Computed values

Compound	Symmetry	Method	Average volume per atom [Å³/atom]	measured
Er₂K₃Sb₃	Cmcm	DFT (r2SCAN)	39.0	-
AuCl₄PdRb	P2₁/c	DFT (r2SCAN)	28.3	-
CFe₇Zn	I4̄m2	DFT (PBE)	11.2	-
CuScSn	P6₃mc	DFT (PBE)	19.4	-
NaMn5O8	Cm	DFT (r2SCAN)	11.1	-
AgCs₂I₄Rb	I4̄2m	r²SCAN+rVV10	43.0	-
AlF₆H₃	P6₃22	DFT (PBE)	12.2	-
MnAs8Te	Pc	DFT (r2SCAN)	25.6	-
OsReU	Cmcm	DFT (r2SCAN)	18.1	-
LiBeN	Pnma	hybrid DFT (HSE06)	6.8	LiBeN (P21/c): volume = 8.58 Å³/atom (diffraction)
AgMg₇	C2/m	DFT (r2SCAN)	21.2	-
Sr2SnTe3	I4/mmm	r²SCAN+rVV10	35.5	-
EuO₆Sc₂Th	Pmn2₁	DFT (r2SCAN)	13.2	-
Cs₅MnO₄	P1̄	DFT (r2SCAN)	26.6	-
NaYMn2O6	Pmc21	DFT (r2SCAN)	10.1	-
Ni₅Sm₃Zn	P3̄m1	DFT (PBE)	16.6	-
LaOSbSe₂	Pmn2₁	DFT (r2SCAN)	25.0	-
O₆Pb₂ReTi	I4/m	DFT (r2SCAN)	12.5	-
thenardite (Na₂O₄S)	Fddd	DFT (r2SCAN)	12.5	volume = 12.67 Å³/atom (diffraction)
BiCl3	Pnma	r²SCAN+rVV10	26.0	BiCl3 (Pna21): volume = 27.58 Å³/atom (diffraction)
Li3BaCuSe3	Pmm2	r²SCAN+rVV10	20.2	-
KLiS2O7	C2	hybrid DFT (HSE06)	16.1	-
Ca₂H₇Y	Imm2	r²SCANh	11.1	-
Cl₃OW	P4₂/n	r²SCAN+rVV10	21.7	-
BiMn	P4/nmm	r²SCAN+rVV10	28.4	BiMn (P63/mmc): volume = 24.50 Å³/atom (diffraction)
SrTe₄Tl₂	Cccm	DFT (r2SCAN)	37.3	-
Br₄CrV	C2/c	r²SCAN+U	27.2	-
Cl₃Mg₂MnP	P3m1	DFT (r2SCAN)	21.7	-
KCu2NbSe4	Ama2	DFT (PBE)	27.1	volume = 25.42 Å³/atom (diffraction)
AsCrO₄	Cmcm	DFT (r2SCAN)	11.1	-
Mn₄NNa₄P₃	C2/m	DFT (r2SCAN)	18.0	-
B₂Ba₂O₆Pb	C2/m	DFT (r2SCAN)	14.9	-